Compound; Space group; Case; Theory; Remark; Result; experiment
Ge₄TeSe₃; -; 2D sheet; r²SCAN; doubtful: it relaxed to a cell whose proportions differ from the given one's by over 8%; ionisation energy 4.72 eV; -
GeSi₃; Pmc2₁, orthorhombic; (010) slab, H-passivated thin film, t = 6.7 Å; HSE06@PBE; -; ionisation energy 4.96 eV; -
MgAl2; I4/mmm; neutral Al-on-Mg antisite, 27-atom cell, Mg-rich; PET-OMat-S (machine-learned potential); -; E_f 0.02 eV; -
KLuF4; R-3m; -; revPBE; -; electron effective mass m* 0.54 mₑ; -
wurtzite InP; P63mc; (11-20) surface, 14.7 Å film; HSE06@PBE; -; theoretical Eg 1.63 eV; InP (P63mc): band gap = 1.42 eV (nanostructure, 300 K, photoluminescence)
alpha-NaFeO2-type potassium bismuth disulfide; -; (112̄0) slab, slab thickness = 10.4 Å; PBEsol+D3(BJ); -; electron affinity 3.21 eV; -
Co₄Al₃Fe; Im3̄m, cubic; point defect Co_Al×, calculated in a cell of 32 atoms; r²SCAN; -; "average DOS within approximately ±0.4 eV of the Fermi level 0.356 states/eV per atom; spin polarization near the Fermi level 25.47 %; total magnetization of the cell 26.01 μB; maximum spin magnetic moment on a single atom 2.874 μB"; -
In₂SeS; -; point defect As_Se in a sheet, substituted fraction x = 1/8; WC; doubtful: it includes the strain energy of another functional's geometry; substitution energy E_sub 1.87 eV; -
4H-stannic sulfide; -; 2D sheet, thickness of 4 layers; LDA; doubtful; ionisation energy 6.76 eV; SnS2 (P-3m1): ionisation energy = 6.44 eV (single crystal, 300 K, slight surface contamination, possible band bending, XPS)
Pd₂TeSe; P6̄m2, hexagonal; -; PET-OMat-S (machine-learned potential); -; excess enthalpy over a mechanical mixture of P63/mmc PdSe and P63/mmc PdTe 4.011 meV per atom; -
Pb2SSe; R-3m; neutral Se vacancy, 28-atom cell; HSE03; -; "theoretical largest energy gap near the Fermi level 0.538 eV; theoretical electronic gap between occupied and empty levels 0.538 eV"; undoped PbS0.5Se0.5 (alloy, Fm-3m): band gap = 0.33 eV (300 K)
rutile titanium(IV) oxide; -; (100) slab, slab thickness = 9.2 Å; GGA-PBEsol; -; surface energy σ 0.81 J/m²; TiO2 (rutile, P42/mnm): mean surface energy = 2.2 J/m² (anhydrous surface)